Computed values

According to hybrid DFT (HSE06), orthorhombic BeN$_2$Si has a calculated widest gap near the Fermi level of 6.492 eV and a calculated gap between filled and empty levels of 6.492 eV.

At the DFT (r2SCAN) level, $\mathrm{O_{i}}^{×}$ in AgCo$_4$Nb in F$\bar{4}$3m, cubic (24-atom supercell) shows a largest shift of a host atom of 0.402 Å.

At the DSH level, $\mathrm{Ti_{Zn}}$ (site 2 of 2) in 4H-SZn (site fraction 1/16) shows a calculated gap between filled and empty levels of 2.440 eV, a net spin moment of the cell of 2 μB and a largest spin moment on one atom of 1.608 μB.

According to rev-vdW-DF2, a sheet of 2H-CdI$_2$ (2L) has an ionization energy of 6.42 eV.

According to DFT (r2SCAN), LaLu$_2$S$_6$Sc in Pmn2$_1$, orthorhombic has an energy of formation of -2.29 eV/atom.

According to DFT (r2SCAN), wurtzite-stannite Cu$_2$S$_4$SnZn has an energy of formation of -0.58 eV/atom. Experimentally, Cu2S4SnZn (I-4) has a formation enthalpy of -468 kJ/mol (at 298 K, by reaction calorimetry from simple sulphides).

At the DFT (PBEsol) level, $\mathrm{Va_{Sn}}^{×}$ (site 1 of 2) in a sheet of MgO$_4$Sn$_3$ (32-atom supercell) (remark: doubtful) shows an ionization energy of 4.79 eV.

At the r²SCAN+D3(BJ) level, a sheet of Mo$_2$SSe$_2$Te in Cm, monoclinic (1-layer slab) shows a cleavage energy of 0.47 J/m2.